| Compound | Space group | Case | measured | Functional | Computed band gap Eg [eV] |
|---|---|---|---|---|---|
| PdMg5 | P-62m | - | - | WC | 0.00 |
| Cu2SiS3 | Cmc21 | - | Cu2SiS3 (Cc): band gap 2.56 eV (powder) | HISS | 2.86 |
| Zr2ScKO6 | Imm2 | - | - | revTPSS | 3.85 |
| HfHgSe2 | R-3m | - | - | HSE06 | 0.69 |
| IrLaP | I41md | - | band gap 0 eV (a metal, no gap) | HSE12s | 0.00 |
| AlIr2ZrY | I-4m2 | -1.2% [001] uniaxial strain | - | HSE06 | 0.00 |
| AlGaBAs3 | P3m1 | +1.5% biaxial strain parallel to (0001) | - | LC-ωPBE | 5.62 |
| Tl2CaI4 | C2/m | - | - | HSE06 | 3.15 |
| ZnAu4La | F-43m | using the LaPt4Zn cell parameters | - | HISS | 0.00 |
| Al2Cu2Pt | P3m1 | - | - | TASK | 0.00 |
| AuRu2Y3 | P4/mmm | - | - | PBEsol+DMFT | 0.00 |
| AgPd | Fd-3m | - | - | HSE06 | 0.00 |
| V2ZnCu | P4mm | on the lattice of V2AuCu | - | HSE06 | 0.00 |
| Ag4CuCd | C2/m | - | - | r2SCAN+SOC | 0.00 |
| antifluorite Mg2Si | - | -1% [111] uniaxial strain | unstrained Mg2Si (cubic, Fm-3m): band gap 0.77 eV | r2SCAN0 | 1.29 |
| ordered In0.5Al1.5NAs | P3m1 | -1% biaxial strain parallel to (11-20) | - | HSE06 | 0.00 |
| Bi2O2S | Pnnm | - | - | HSE06 | 1.60 |
| V2O5 | Fdd2 | - | V2O5 (Pmmn): band gap 2.17 eV (n-type, bulk oxide) | DD-r2SCANH | 6.12 |
| Pd2LaSi | R-3m | using the LaPd2Ga cell parameters | - | HSE06 | 0.00 |
| CdRuSrH6 | R3m | - | - | r2SCAN | 2.69 |
| Cu2ScYSi2 | Imm2 | - | - | PBEsol | 0.00 |
| Ga3Cs3SbAs2H3 | R3 | - | - | PBE0-1/3 | 2.74 |
| NbSrNO2 | Ima2 | - | NbSrNO2 (perovskite): optical gap 1.8 eV (powder, approximate value) | HSE06 | 1.37 |
| HgBeGeTe4 | I-4 | - | - | HISS | 1.11 |
| CuAu5 | P4/mmm | - | - | HSE06 | 0.00 |
| Cs2SrSnTe4 | I-42m | - | - | MS2 | 1.76 |
| Ag2SnSe3 | Imm2 | - | Ag2SnSe3 (phase not stated): band gap 0.81 eV (293 K, photoelectric measurements) | MS-B86bl | 0.00 |
| LaSr2NaS4 | P2/m | - | - | HSE06 | 2.64 |
| PdV3Ti2 | R-3m | using the Ti2V3Ni cell parameters | - | HSE12 | 0.00 |
| BiIn4Sb2Se | I-42m | +2% biaxial strain parallel to (100) | - | PBEsol | 0.00 |
| Ti3C2N | I4/mmm | - | - | PBEsol | 0.00 |
| AuCaSb | Amm2 | - | - | SOGGA11 | 0.00 |